Simulation summary

Compound, Space group, System, Method, Remark, Calculated band-gap energy [eV], expt.
Sr₄PSbICl, No. 1, -, HSE06 hybrid DFT, -, 1.66, -
Al₄S₄BrClI₂, No. 1, -, HSE06+D3, -, 2.83, -
CrPt₂Cd, No. 123, -, HISS, -, 0.00, -
Cs₂NpBr₆, No. 225, -, sX-LDA, -, 2.31, -
ZrMnZn₃Hg, No. 160, +1.6% [0001] uniaxial strain, MVS, -, 0.00, -
Sn₄Se₃SC₄N₄F₄, No. 6, -, SCAN, -, 2.75, -
HfPtO₄, No. 12, -, sX-LDA, -, 3.15, -
Ni₂AgCu₅, No. 12, (010) in-plane biaxial strain of -2%, HSE06 hybrid DFT, -, 0.00, -
Sr₂CaMgCu₄Sb₄, No. 12, "biaxially strained by +1% in the (001) plane, cell otherwise fixed", HSE06 hybrid DFT, -, 0.00, -
N, P63/mmc, -, GW (G0W0@HSE06), -, 13.97, "N2 (Pa-3): optical gap 8.5 eV (film, 6 K, VUV absorption)"
Cd₈SeS₃Te₄, No. 6, -, HSE12s, -, 0.91, -
CuAuSn8, C222, -0.8% biaxial strain in the (010) plane, r2SCAN meta-GGA, -, 0.00, -
W₃S₂Se₂Te₂, No. 156, "biaxially strained by -3% in the (0001) plane, cell otherwise fixed", HSE12s, -, 0.18, -
K₂Au, No. 191, -, r2SCAN meta-GGA, -, 0.00, -
Zr₃NiLiCuAl₃, No. 190, P = 12 GPa, vdW-DF2, -, 0.00, -
C₇H₅N₃S₆, No. 2, -, r²SCAN+D3(BJ), -, 0.51, -
C4HN5, P21/c, at 4 GPa, r²SCAN+D3(BJ), -, 3.97, -
sodium carbide, No. 142, -, DFT (PBEsol), -, 3.26, -
Ta₃Ru₃Ga₂, No. 160, -, optB88-vdW, -, 0.00, -
UCr₄C₄, No. 87, -, HSE06 hybrid DFT, -, 0.00, -
RaSrSTe, No. 10, "Pm site ordering, fraction of unlike pairs = 67%", DD-PBE0, -, 2.83, -
Sn₃Si₃C₄Ge₂, No. 156, P = 4 GPa, r2SCAN meta-GGA, -, 0.00, -
Cd2Al2S2Se3, P-3m1, -, DD-RSH-CAM, -, 1.88, -
antimony selenoiodide, No. 62, -, HSE06@PBE, -, 2.00, band gap 1.71 eV
Na₂CaSiSe₄, No. 121, -, WC, -, 2.18, -
FePd₃Cu, No. 63, -, HISS, doubtful: it relaxed to a cell whose proportions differ from the given one's by over 8%, 0.00, -
ordered Ge₀.₅Si₀.₅C, No. 160, -, r²SCAN+rVV10, -, 0.54, -
Br, C2/m, at 2 GPa, rVV10, -, 0.00, -
HfZrPt₂Pd₄, No. 123, (110) in-plane biaxial strain of +1.6%, LDA (VWN), -, 0.00, -
LaAsSb, No. 129, -, DFT-LDA, -, 0.00, -
LaScO2Se, Cmcm, -, r2SCAN meta-GGA, -, 2.61, -
CaPdPO₆, No. 149, (0001) in-plane biaxial strain of -1.2%, HSE06 hybrid DFT, -, 0.00, -